Computed values

Task: estimate the r2SCAN+U result for ZnCo<sub>3</sub>MnFe<sub>6</sub>GeO<sub>16</sub> in Cm.
Answer: volume 10.8 Å^3/atom

Q: What does r2SCAN+U give for Ni<sub>2</sub>WO<sub>4</sub>(O<sub>2</sub>) in Pc?
A: The volume is 10.3 Å^3/atom.

Task: estimate the r2SCAN meta-GGA result for Al<sub>2</sub>IrO<sub>6</sub> in P321.
Answer: volume 9.4 Å^3/atom

Q: What does r2SCAN+U give for NiZr<sub>2</sub>O<sub>5</sub> in P2<sub>1</sub>/c?
A: The volume is 11.1 Å^3/atom.

Q: What does r2SCAN meta-GGA give for BeW<sub>2</sub>CN<sub>2</sub> in R3m?
A: The volume is 9.4 Å^3/atom.

Task: estimate the r2SCAN meta-GGA result for CaMg5Bi3 in P-3m1.
Answer: volume 28.4 Å^3/atom

Task: estimate the r2SCAN+rVV10 result for Al3Si4Sb3 in R-3m.
Answer: volume 24.0 Å^3/atom

Task: estimate the r2SCAN meta-GGA result for BaY<sub>2</sub>MnHPO<sub>2</sub>F<sub>2</sub> in R3m.
Answer: volume 16.0 Å^3/atom

Task: estimate the r2SCAN meta-GGA result for BaAu<sub>3</sub>GaS<sub>4</sub> in Pnna.
Answer: volume 26.3 Å^3/atom

Task: estimate the r2SCAN meta-GGA result for SrHfSnS<sub>5</sub> in Imma.
Answer: volume 22.9 Å^3/atom

Task: estimate the r2SCAN+U result for BaTi<sub>2</sub>O<sub>4</sub> in Pmmn.
Answer: volume 14.5 Å^3/atom

Q: What does r2SCAN+rVV10 give for AuGaTiS<sub>4</sub> in P2<sub>1</sub>/c?
A: The volume is 21.1 Å^3/atom.

Task: estimate the r2SCAN meta-GGA result for Hf<sub>2</sub>Ti<sub>2</sub>Mn<sub>6</sub>BeSi in P-3m1.
Answer: volume 14.6 Å^3/atom

Q: What does r2SCAN+rVV10 give for Zn<sub>3</sub>TeSe<sub>2</sub>O<sub>4</sub> in P1?
A: The volume is 17.6 Å^3/atom.

Task: estimate the r2SCAN+rVV10 result for CuZrNbO5 in P21/c (no spin).
Answer: volume 11.9 Å^3/atom

Q: What does r2SCAN meta-GGA give for GeN in P2<sub>1</sub>/m?
A: The volume is 13.5 Å^3/atom.

Q: What does r2SCAN meta-GGA give for Zn<sub>2</sub>Ga<sub>3</sub>Ge<sub>5</sub> in P2/c?
A: The volume is 19.8 Å^3/atom.

Task: estimate the r2SCAN meta-GGA result for La2Ge2VN5 in C2.
Answer: volume 16.4 Å^3/atom

Task: estimate the r2SCAN+rVV10 result for Ru<sub>3</sub>S<sub>5</sub>F<sub>2</sub> in P2<sub>1</sub>.
Answer: volume 14.6 Å^3/atom

Measurements on MgCo (Fd-3m) find a volume of 15.57 Å³/atom (diffraction).
Q: What does r2SCAN meta-GGA give for MgCo in P4/nmm?
A: The volume is 15.4 Å^3/atom.

Task: estimate the HSE06+D3 result for KMgZnSbTe in Pnma.
Answer: volume 28.4 Å^3/atom

Q: What does r2SCAN meta-GGA give for Ca<sub>3</sub>HfO<sub>5</sub> in Pbca?
A: The volume is 13.5 Å^3/atom.

Q: What does r2SCAN meta-GGA give for GeIr<sub>2</sub>O<sub>5</sub> in Cmcm?
A: The volume is 12.2 Å^3/atom.

Experimentally, SiC (P63mc) has a volume of 10.34 Å³/atom (8-layer polytype, diffraction).
Task: estimate the r2SCANh result for 8H-SiC in P63mc.
Answer: volume 10.3 Å^3/atom

Q: What does r2SCAN meta-GGA give for AlHfVO<sub>6</sub> in P2<sub>1</sub>/c?
A: The volume is 9.7 Å^3/atom.

Task: estimate the r2SCAN meta-GGA result for PdHf<sub>2</sub>O<sub>6</sub> in Pca2<sub>1</sub>.
Answer: volume 11.2 Å^3/atom

Task: estimate the r2SCAN meta-GGA result for Ba<sub>2</sub>La<sub>2</sub>NiAs<sub>4</sub> in P2<sub>1</sub>/c.
Answer: volume 29.4 Å^3/atom

Task: estimate the r2SCAN meta-GGA result for Ta<sub>3</sub>WMn<sub>4</sub> in Im-3m.
Answer: volume 13.9 Å^3/atom

Q: What does r2SCAN meta-GGA give for ZnHfRuO<sub>6</sub> in P4<sub>2</sub>nm?
A: The volume is 11.4 Å^3/atom.

Task: estimate the r2SCAN+rVV10 result for Zr<sub>2</sub>SnS<sub>6</sub> in P-31m.
Answer: volume 23.2 Å^3/atom

Task: estimate the r2SCAN meta-GGA result for Ge3O5 in P1.
Answer: volume 14.2 Å^3/atom

Q: What does r2SCAN+U give for NaGaCr<sub>2</sub>O<sub>4</sub> in P-3m1?
A: The volume is 10.7 Å^3/atom.